Crystal & Symmetry & System & experiment & Theory & Remark & Result \\
\hline
ThNiSi & I41md & - & - & r2SCAN & - & elongation of the equilibrium crystal shape 1.1; Wulff shape flatness 1; area-weighted mean surface energy from the Wulff construction 1.513 J m-2; ΔEf (5 nm particle) -0.598 eV atom⁻¹; sphericity of the equilibrium crystal shape 0.94 \\
Hf7Sn8GeO32 & Fmmm & - & - & r²SCANh & - & magnetic moment per atom 0.0 μ_B/atom \\
RhSbAs & P21/c & pair: As Sb & - & PET-MAD, in a cluster expansion on structures that the potential relaxed and DFT didn't & - & critical temperature for disordering predicted by a machine-learned interatomic potential's cluster expansion 1400 K; antisite fraction at 1000 K from an MLIP-based cluster expansion 8.1 %; ordering energy ΔE_ord (CE trained on ML potential energies) 60 meV atom⁻¹ \\
Cu7InCr8O32 & P-1 & - & - & r²SCANh & - & magnetic moment per atom 0.1 μ_B/atom \\
stishovite (SiO2) & - & - & optical gap = 8.75 eV (single crystal, 290 K, optical absorption threshold) & HSE06 & - & calculated band-gap energy 7.7 eV \\
Ba4HfO6 & R-3c & - & - & r2SCAN & with a line 92% as strong at 112 cm⁻¹ & dominant Raman peak position (shifts > 50 cm⁻¹) 78 cm-1 \\
Bi4As2S3 & P-3m1 & - & - & r2SCAN & - & CB to CB+1 separation ΔE at the CBM k-point 0.64 eV; smallest energy separation to the next band among states near the valence band maximum 0.06 eV; mh* along the lightest direction 0.33 m0; largest principal effective mass of holes 0.84 m0; absolute VBM offset between spin channels 0.00 eV; splitting between the top two valence bands at the VBM 0.30 eV \\
Sc2Hf3N4 & P-3m1 & (10-13) surface & - & RPBE & - & DFT (RPBE) adsorption energy for H* -1.29 eV \\
CsZn4P3 & P4/mmm & - & - & r2SCAN & - & lowest antisite pair formation energy 4.45 eV \\
NaAsTeO6 & P-31c & - & - & r2SCAN & - & bulk elastic modulus 74 GPa \\
MgHf3N & Cmcm & - & - & r²SCAN, at 300 K with vibrations & - & vibrationally corrected r²SCAN volume at room temperature 17.92 Å³ per atom \\
Sr2Pd2Sb & C2/c & (201) face & - & r2SCAN & - & E_surf 0.8 J m-2 \\
CaFe2I8 & P-3m1 & (01-12) face & - & r2SCAN & - & E_surf 0.1 J m-2 \\
CsGaO2 & Fd-3m & - & - & r2SCAN & - & density 5.24 g cm⁻³; energy relative to competing phases 38 meV atom⁻¹; cohesive energy (E_coh) 4.26 eV atom⁻¹ \\
CsSb2F7 & C2/c & (010) surface & - & r2SCAN & - & E_surf 0.1 J m-2 \\
NbTcBe4 & F-43m & - & - & r2SCAN & - & mean atomic volume 11 Å³ per atom \\
Nb5In & C2/m & (010) surface & - & r2SCAN & - & E_surf 1.9 J m-2 \\
La4O & P-43m & no spin & - & r2SCAN & - & density 5.38 g cm⁻³; cohesive energy (E_coh) 4.83 eV atom⁻¹; DOS at the Fermi level 1.643 per eV per atom \\
BaCuSiTe3 & Pc & - & BaCuSiTe3 (monoclinic): band gap = 1.65 eV & HSE06 & - & calculated band-gap energy 2.3 eV \\
IrCu2 & C2/m & - & - & r2SCAN & - & calculated band-gap energy 0.0 eV \\
Zr8N7 & C2/m & - & - & r2SCAN & - & heat of formation -1.8 eV atom⁻¹ \\
BaTi5O11 & P21/c & - & volume = 11.77 Å³/atom (diffraction) & HSE06 & - & mean atomic volume 12 Å³ per atom \\
half-Heusler LiZnP & - & - & - & DD-r²SCANH with spin-orbit coupling & - & DD-r²SCANH direct–fundamental gap difference Eg,dir − Eg 0.69 eV \\
Cu2AlBS4 & I-4 & - & - & r2SCAN & - & mean atomic volume 16 Å³ per atom \\